DFT results

Formula & Symmetry & System & Method & Remark & net magnetic moment of the simulation cell (spin only) [μB] & Largest local spin magnetic moment μ$_{spin}$ [μB] & measured \\
\hline
InAgFr$_2$Cl$_6$ & Fm-3m & O-for-Cl substitution, 1 of 24 replaced & r²SCAN & - & 1 & 0.543 & - \\
alpha-bismuth iron oxide & - & $\mathrm{Se_{Fe}}$, on 1 of 8 sublattice sites & PBEsol & doubtful: the moment doesn't fit the electron count, so bands are partly filled on this k-mesh & 4.457 & 3.518 & - \\
ilmenite-type CuVO$_3$ & #148 & $\mathrm{Zr_{Cu}}$, on 1 of 8 sublattice sites & r2SCAN+D3(BJ)-ATM & - & 3 & 0.770 & - \\
D019 Fe$_3$Ge & #194 & - & r²SCAN & - & 43.02 & 2.477 & ordered moment 2 μB (hexagonal kagome, Mn3Sn type, for Fe) \\